With M06, we obtain for monoclinic K2RbSc3Te6 in Cm a computed energy band gap of 2.3 eV.
In the lab, CaO (Fm-3m) shows a volume of 13.97 Å³/atom (293 K, diffraction). With PET-OMAD-S (machine-learned potential), we obtain for CaO in P42/mnm a mean atomic volume of 18 Å3/atom.
Calculations on cubic Mg6SnO8 in Fm-3m with r2SCAN yield a computed energy band gap of 4.7 eV.
With r2SCAN+rVV10, we obtain for hexagonal Ru2Ni in P-62m a ΔEf of 0.1 eV atom⁻¹.
Calculations on YScN2 in P3m1 with r2SCAN+SOC yield a ΔEf of -2.0 eV atom⁻¹.
With r2SCAN+rVV10+SOC, we obtain for orthorhombic Cs4Au2SbAs in Amm2 a harmonic average of the effective mass of holes over crystal directions of 1.053 m₀.
With HSE12, we obtain for rhombohedral In2Ga2N3Sb in R3m (under 16 GPa pressure) a mean atomic volume of 15 Å3/atom.
With HISS, we obtain for tetragonal BaZnCd3 in I4mm (keeping the BaZnIn3 lattice) a frequency of the lowest Γ-point optical mode (negative values denote imaginary frequencies) of 55.81 cm⁻¹.
Calculations on orthorhombic CaNbO3 in Imma with PBEsol yield a polycrystalline transverse sound velocity of 3.879 km s⁻¹ and a Debye temperature derived from elastic moduli of 562.1 K.
With PET-OMat-S (machine-learned potential), we obtain for orthorhombic Ca2RuNi2 in Immm a mean atomic volume of 19 Å3/atom.
Experimentally, unstrained CaWO4 (I41/a) has a highest zone-centre phonon of 911 cm⁻¹ (room-temperature Raman scattering). Calculations on monoclinic CaWO4 (calcium tungstate) in P2/c ((100) plane strained biaxially by +1.6%) with PBEsol (remark: without LO-TO splitting) yield an ω_max(Γ) of 887 cm⁻¹.
With HSE06, we obtain for trigonal MgScTa in P3m1 an elastic stiffness constant C13 of 22.15 GPa, an elastic stiffness constant C33 of 192.5 GPa, an elastic stiffness constant C44 of 38.38 GPa, a Poisson's ratio (Voigt–Reuss–Hill average) of 0.284, a polycrystalline longitudinal sound velocity of 4.675 km s⁻¹ and a polycrystalline transverse sound velocity of 2.567 km s⁻¹.
With r2SCAN, we obtain for tetragonal Rh2ZnMg in P4/mmm a bulk resistivity at room temperature of 6 μΩ·cm.
With r2SCAN, we obtain for cubic ZrPd2In in Fm-3m a frequency of the lowest Γ-point optical mode (negative values denote imaginary frequencies) of 79.29 cm⁻¹.
Calculations on Rh3Ge2 in P-3m1 with PBEsol yield an electronic density of states near the Fermi level (within about 0.2 eV) of 0.275 states/eV per atom, a Voigt–Reuss–Hill shear modulus of 73.76 GPa, a VRH-averaged elastic modulus E of 197.2 GPa, an elastic stiffness constant C11 of 313.6 GPa, an elastic stiffness constant C12 of 154.9 GPa and an elastic stiffness constant C13 of 159.9 GPa.
With PET-OMAD-S (machine-learned potential), we obtain for triclinic In2Al3GaP6 in P1 a polycrystalline longitudinal sound velocity of 5.901 km s⁻¹, a polycrystalline transverse sound velocity of 3.207 km s⁻¹ and a Debye temperature derived from elastic moduli of 380.9 K.
Calculations on trigonal BaV2PdO8 in P-3 ((11-20) plane strained biaxially by -2%) with r2SCAN yield a mean atomic volume of 14 Å3/atom.
With LDA, we obtain for monoclinic MgCdZn2Se2S2 in C2 ((001) plane strained biaxially by -0.75%) a computed direct gap Eg,dir of 1.429 eV.
Calculations on monoclinic Ba2N2Br in C2/c (uniaxial [100] strain of -2.4%, laterally clamped) with HISS yield a computed energy band gap of 0.0 eV.
Calculations on wurtzite-derived zinc silicon nitride ((001) plane strained biaxially by +0.5%) with PBEsol yield a static relative permittivity of 10.
With r2SCAN+SOC, we obtain for tetragonal TiNi2Si2 in I4/mmm a computed energy band gap of 0.0 eV.
With PBEsol, we obtain for tetragonal ZnCdO2 in P4/mmm (+1.2% strain applied along the [001] axis) (remark: without LO-TO splitting) an ω_max(Γ) of 448 cm⁻¹.
With HSEsol, we obtain for MnNi5 in Cmmm an electronic density of states near the Fermi level (within about 0.2 eV) of 0.287 states/eV per atom, a spin polarization around the Fermi energy of -24.43 % and a highest spin magnetic moment among all atomic sites of 3.898 Bohr magnetons.
With HSEsol, we obtain for rhombohedral Mg2HgZn2O5 in R3m (under 6 GPa pressure) a computed direct gap Eg,dir of 1.134 eV.
With r2SCAN, we obtain for Ca4N2ClI in R-3m an a-axis lattice constant of 3.731 Å, a lattice constant c of 41.48 Å, a ρ of 3.494 g/cc and an average nearest-neighbour interatomic distance of 2.631 Å.
Experimentally, CaMn2P2 (P-3m1) has an ordered moment of 4.2 μB (for Mn, give or take 0.5, at a low temperature, by neutron diffraction, on a single crystal). Calculations on CaMn2P2 in I4/mmm with TASK yield an electronic density of states near the Fermi level (within about 0.4 eV) of 0.570 states/eV per atom, a spin polarization around the Fermi energy of -6.18 % and a highest spin magnetic moment among all atomic sites of 2.916 Bohr magnetons.
Calculations on tetragonal CsKRb2Li4Te4 in I4mm with PET-OMAD-S (machine-learned potential) yield a mean atomic volume of 32 Å3/atom.
With HSE06, we obtain for trigonal SnGeSi4 in P3m1 a mean atomic volume of 23 Å3/atom.
Calculations on YSc5C4 in C2/m with PBEsol yield an electronic density of states near the Fermi level (within about 0.4 eV) of 0.498 states/eV per atom, a Voigt–Reuss–Hill shear modulus of 37.72 GPa, a VRH-averaged elastic modulus E of 95.44 GPa, a Γ-point frequency of the computational cell's topmost phonon branch of 608.8 cm⁻¹, a mixing enthalpy with respect to P-3m1 Y3C2 and P-3m1 Sc3C2 of 33.13 meV per atom and a Poisson's ratio (Voigt–Reuss–Hill average) of 0.265.
Calculations on trigonal ZnAgCl3 in P-31m with PBEsol yield a mean atomic volume of 22 Å3/atom.
With optB88-vdW, we obtain for orthorhombic HfZrZnGa in F222 an electronic density of states near the Fermi level (within about 0.4 eV) of 0.681 states/eV per atom.
With HSE06, we obtain for tetragonal CrMoNi8 in P4/m an electronic density of states near the Fermi level (within about 0.2 eV) of 0.626 states/eV per atom.